Calculated properties

Q: What does LDA give for the (11-20) face of silver chromium disulfide (AgCrS2) [R3m] (3.5 Å film)?
A: The work function is 4.96 eV.

Q: What does PBEsol give for the (100) surface of PtNiAl2 [P21] (14.2 Å film)?
A: The work function is 4.54 eV.

Task: estimate the rev-vdW-DF2 result for TiNbAl6 [P4/mmm].
Answer: density of states within about 0.4 eV of the Fermi level 0.331 states/eV per atom

Q: What does PBEsol give for the (11-20) face of BaHfN2 [R3m] (3.6 Å film)?
A: The ionization potential is 3.26 eV.

Q: What does PBE+D3(BJ) give for Sn2NBr [Pmn2_1]?
A: The volume is 23.0 Å³ per atom.

Task: estimate the LDA result for the (010) face of lead sesquioxide (Pb2O3) [P2_1/c] (8.6 Å film).
Answer: ionization potential 5.54 eV

Q: What does rVV10 give for a neutral W vacancy (site 2 of 2) in NbW3Se8 [P-6m2] (36-atom cell)?
A: The density of states within about 0.4 eV of the Fermi level is 0.505 states/eV per atom.

Experimentally, NaBiS2 (alloy, Fm-3m) has a band gap of 1.4 eV (nanostructure, optical absorption).
Task: estimate the HSE06@PBE result for the (11-20) face of sodium bismuth sulfide (NaBiS2) [R-3m] (16.3 Å film).
Answer: calculated smallest direct gap 2.281 eV

Q: What does PBE+D3(BJ) give for SnSiGe2S4Se4 [Pm]?
A: The density is 4.779 g/cm³, the mean distance to the nearest neighbour is 2.459 Å, the lattice constant a is 6.150 Å, the lattice constant b is 3.517 Å, the lattice constant c is 11.82 Å and the β of the conventional cell is 90.18 °.

Q: What does PBEsol give for the (11-20) face of PbCdTe2 [R-3m] (6.6 Å film)?
A: The density of states within about 0.2 eV of the Fermi level is 0.300 states/eV per atom.

Q: What does r2SCAN give for orthorhombic NiGe [Pnma]?
A: The density of states within about 0.4 eV of the Fermi level is 0.311 states/eV per atom.

Task: estimate the MS2 result for Si substituting for Sc in a sheet of ScTeCl (under +1% of biaxial strain in its plane, 14.3% Si) (remark: doubtful).
Answer: ionization potential 5.03 eV

Q: What does PET-OMat-S (machine-learned potential) give for L12 Ni3Pt [Pm-3m]?
A: The volume is 12.1 Å³ per atom.

Q: What does PW91 give for ZrTiLi2 [Imma]?
A: The bulk modulus is 33 GPa.

Experiment gives undoped Bi2Se3 (tetradymite, R-3m) a band gap of 0.27 eV (298 K).
Q: What does LDA give for Cr substituting for Bi (site 1 of 2) in Bi2Se3 [Pnma] (6.25% Cr)?
A: The calculated widest gap near the Fermi level is 0.459 eV and the calculated gap between filled and empty levels is 0.459 eV.

Task: estimate the r2SCAN result for the (010) face of YSc2InAlN5 [Imm2] (9.2 Å film).
Answer: ionization potential 3.92 eV

Q: What does LDA give for Al substituting for Pb in Pd6ZnPb [P4/mmm] (1 in 4) (remark: doubtful: it includes the strain energy of another functional's geometry)?
A: The substitution energy is -1.65 eV.

Task: estimate the PBE result for the (100) face of In3P2Sb [Imm2] (8.7 Å film).
Answer: ionization potential 4.98 eV

Task: estimate the PBE result for Y2Cl3 [C2/m].
Answer: shortest distance between two atoms 2.719 Å

Task: estimate the PBE result for the neutral Sn vacancy in SnGe3 [P6_3mc] (32-atom cell, Sn-rich).
Answer: defect formation energy 2.14 eV

Task: estimate the PBE+D3(BJ) result for the neutral Nb vacancy in NbSnS4 [P3m1] (24-atom cell).
Answer: density of states within about 0.4 eV of the Fermi level 0.199 states/eV per atom

Task: estimate the PBE result for the neutral Ta vacancy in VTaSe4 [P-6m2] (24-atom cell, from the pure elements) (remark: doubtful: it includes the strain energy of another functional's geometry).
Answer: defect formation energy 3.69 eV

Task: estimate the PET-MAD-S 1.6 (machine-learned potential) result for the neutral H interstitial in CuPt [P4/mmm] (24-atom cell, Pt-rich).
Answer: defect formation energy 0.51 eV

Measurements on Mg2Ge (Fm-3m) find a = 6.39 Å.
Task: estimate the PBEsol result for antifluorite Mg2Ge [Fm-3m].
Answer: lattice constant a 6.361 Å

Q: What does PBEsol give for the (11-20) face of zinc silicon nitride (ZnSiN2) [P3m1] (9.1 Å film)?
A: The electron affinity is 4.08 eV.

Q: What does PET-MAD-S 1.6 (machine-learned potential) give for BaSrBi [I4/mmm]?
A: The energy of formation is -0.95 eV per atom.

Task: estimate the PBEsol result for a neutral Ge antisite on the Rh site in LaRhGe3 [Fmm2] (under +1.2% of biaxial strain in the (110) plane (on the ordered crystal's own axes), 25-atom cell).
Answer: density of states within about 0.4 eV of the Fermi level 0.352 states/eV per atom

Q: What does WC give for Ba incorporated on the K sublattice (6-fold site) in Rb2K2OBr2 [Imm2] (25% Ba) (remark: doubtful)?
A: The net spin moment of the cell is 0.002 μB and the largest spin moment on one atom is 0.000 μB.

Task: estimate the LAK result for P incorporated on the Ge sublattice in Si2CGe [P3m1] (1 in 9).
Answer: density of states within about 0.4 eV of the Fermi level 0.172 states/eV per atom

Q: What does EAM (force field) give for the (11-20) face of FeCoNi [P3m1] (6.1 Å film)?
A: The surface energy is 2.03 J/m².

Q: What does PBE give for Hf2TiCo3Ge2Si [Pm]?
A: The calculated band gap is 0.00 eV.

Task: estimate the PBEsol result for Br incorporated on the S sublattice (next to 3 Al and 1 Ga) in GaAlS3 [P-1] (1 in 18) (remark: doubtful: the moment doesn't fit the electron count, so bands are partly filled on this k-mesh).
Answer: net spin moment of the cell 0.657 μB and largest spin moment on one atom 0.144 μB